Computed values

[PBEsol] Al2CoCu (110) (#123), 4.0 Å film: electronic DOS in a window of about ±0.2 eV centered on the Fermi energy = 0.852 states/eV per atom
[revPBE] TiNbCo4 (F-43m), Sc substituting for Nb, 1 in 4: electronic DOS in a window of about ±0.4 eV centered on the Fermi energy = 1.405 states/eV per atom
[HSE06@PBE] ordered GaP0.5As0.5 (#3), neutral As antisite on the P site (site 2 of 2), 32-atom cell: theoretical largest eigenvalue gap in the neighborhood of the Fermi level = 1.944 eV, theoretical gap between the highest occupied and lowest unoccupied levels = 1.944 eV; vs experimental value: undoped GaP0.5As0.5 (alloy, F-43m): band gap = 2.0 eV (300 K)
[PBEsol] CsCl-type SiRu (Pm-3m): volume per atom = 12.3 A^3/atom
[HSE06@PBE] ordered CdSe0.8Te0.2 (#22): theoretical VBM–CBM gap = 1.05 eV; vs experimental value: CdSe0.8Te0.2 (alloy, P63mc): band gap = 1.56 eV (film, optical absorption)
[r²SCAN] AlNbO4 (010) (#65), 13.2 Å film: electron affinity (EA) = 5.36 eV
[HSE06] ordered InP0.5Sb0.5 (11-20) (#156), 4.4 Å film: theoretical minimum direct band gap = 2.274 eV
[r²SCAN] CLi (#71), P substituting for C, 1 in 16: total spin magnetic moment of the cell = 1 μB, largest local magnetic moment (spin contribution) = 0.225 μB
[r²SCAN] SiSn (P1), P substituting for Si (site 4 of 4), 1 in 16: ΔE_sub = 0.27 eV
[PBEsol] pyrite-type NiS2 (Pa-3): electronic DOS in a window of about ±0.4 eV centered on the Fermi energy = 0.709 states/eV per atom
[optB86b-vdW] In, (001)-oriented film, about 7 Å thick (remark: doubtful): electronic DOS in a window of about ±0.2 eV centered on the Fermi energy = 0.355 states/eV per atom
[PBEsol] Se4SnTi (#12), 2D slab, 2 layers: work function = 5.76 eV
[PET-MAD-S 1.6+D3(BJ) (machine-learned potential)] Ge5MoSiW2 (#5): polycrystalline shear modulus in the Voigt-Reuss-Hill approximation = 130.2 GPa, Young's modulus (Voigt–Reuss–Hill average) = 315.7 GPa, ω_max(Γ) of the simulation cell = 365.7 cm^-1, mixing energy relative to W2MoSi6 and W2MoGe6 in the C222 structure = 16.95 meV atom⁻¹
[PBE] TaCoSb (F-43m), (110) surface, 4.2 Å film: magnetic moment = 0.30 μB per atom
[PET-OMat-S (machine-learned potential)] ordered Sn0.5Ge0.25Si0.25 (#160), Ga substituting for Sn (next to 1 Ge and 3 Si), 1 in 14: ΔE_sub = -0.03 eV
[PET-MAD-S 1.6 (machine-learned potential)] AlAs3GaIn (#20): bulk elastic modulus = 63 GPa
[r²SCAN] C3GeTa4 (#215), neutral Ta monovacancy, 64-atom cell, from the pure elements: E_form = 3.88 eV
[PBE] CHfNTi (110) (#123), 4.5 Å film: work function = 2.77 eV
[PBEsol] Si4TiW (010) (#38), 5.0 Å film: theoretical VBM–CBM gap = 0.00 eV
[LDA] ordered LiTa0.5Nb0.5O3 (#146) (remark: doubtful: it includes the strain energy of another functional's geometry): mixing energy relative to LiNbO3 and LiTaO3 in the R3c structure = 1.360 meV atom⁻¹
[PBEsol] ordered Hf0.5Zr0.5NbO4 (#121): volume per atom = 10.6 A^3/atom
[PBE] Be3O4Zn (#38), N substituting for O (next to 4 Be), 1 in 16: ΔE_sub = 5.62 eV
[SevenNet-0 (machine-learned potential)] CPb2Se2 (#119), As substituting for C, 1 in 5 (remark: doubtful: it includes the strain energy of another functional's geometry): ΔE_sub = -2.96 eV
[WC] Al2CoRh (110) (#123), 8.3 Å film: magnetic moment = 0.08 μB per atom